GW (G0W0@r²SCAN) predicts that ZnMoO4 (P-1, No. 2) (start: r²SCAN) has a calculated VBM–CBM gap of 6.20 eV. When it is measured, the optical gap is 3.96 eV (roughly, as the cut-off of a 2 mm thickness, at an unstated temperature, by optical transmission, on a single crystal).

DFT-HSE06 gives TiSn4O10 (P-1, No. 2) a calculated VBM–CBM gap of 3.78 eV.

r²SCAN+rVV10 predicts that Sc3GaN (Pm-3m, No. 221) has a calculated VBM–CBM gap of 0.00 eV.

evGW0 predicts that Na2MgCl4 (Pbam, No. 55) has a calculated VBM–CBM gap of 8.71 eV.

DFT-r2SCAN gives Ga2SiSe (I-42d, No. 122) a calculated VBM–CBM gap of 1.39 eV.

DFT-r2SCAN predicts that Gd2W3O12 (C2/c, No. 15) has a calculated VBM–CBM gap of 4.15 eV.

DFT-HSE06 predicts that K2SnO3 (Pnma, No. 62) has a calculated VBM–CBM gap of 3.93 eV.

HSEsol gives ZrMoO4 (I41/amd, No. 141) a calculated VBM–CBM gap of 2.94 eV.